Computed values

GaIr in Pnma, no. 62 by MS-B86bl (remark: doubtful: it includes the strain energy of another functional's geometry) -> energy of formation -0.3 eV/atom; vs measured: GaIr (Pm-3m): formation enthalpy = -86.6 kJ/mol (298 K, direct synthesis calorimetry)
ordered In0.75Ga0.25P0.75As0.25 in Cm, no. 8, ε_biax = +2.4% in the (001) plane, all other strains zero by evGW@r2SCAN -> computed smallest direct gap 0.832 eV
Nb3Ru4Mo in P4/mmm by PET-OMat-S (machine-learned potential) -> volume 16 Å³/atom
PtCu2 in Cmcm by EAM (force field) -> volume 12 Å³/atom
BiKO2 in C2/c, no. 15 by r2SCAN (remark: without LO-TO splitting) -> top optical phonon 538 cm-1
ordered Hf0.5Ti0.5SeTe in P-3m1, no. 164 by LDA -> energy of formation -0.9 eV/atom
AlLiS2 in I-42d, no. 122 by r2SCAN -> energy of formation -1.5 eV/atom
Nb2Pd3 in Immm, +1.5% uniaxial strain along [010] by r2SCAN+SOC -> density of states within about 0.2 eV of the Fermi level 0.696 states/eV per atom, energy relative to the unstrained cell 1.820 meV/atom, uniaxial stress, positive in tension 2.392 GPa
ordered CdS0.6Se0.2Te0.2 in Imm2, no. 44 by r2SCAN (remark: without LO-TO splitting) -> top optical phonon 272 cm-1
ordered Cs1.5Rb0.5AuP in Pm, no. 6 by r2SCAN -> hole mass (harmonic mean over directions) 1.016 m_e
CdKCl2Br in P4/mmm, no. 123 by HSE06 -> computed band gap 2.7 eV
NiRh5 in P4/mmm, no. 123, under 4 GPa pressure by r2SCAN (remark: without LO-TO splitting) -> top optical phonon 264 cm-1
Cu6AlGa in P-6m2 by PET-MAD-S 1.6 (machine-learned potential) -> lowest optical phonon at the zone centre (negative if imaginary) 122.6 cm⁻¹
ZrOHI in R-3m, no. 166, under 4 GPa pressure by r2SCAN+D3(BJ) -> change in volume -6.226 %
InGa3BSb5 in R3m by HSE06 -> computed band gap 0.0 eV
Sb2Te2Se in P21/m by MS1 -> energy of formation -0.1 eV/atom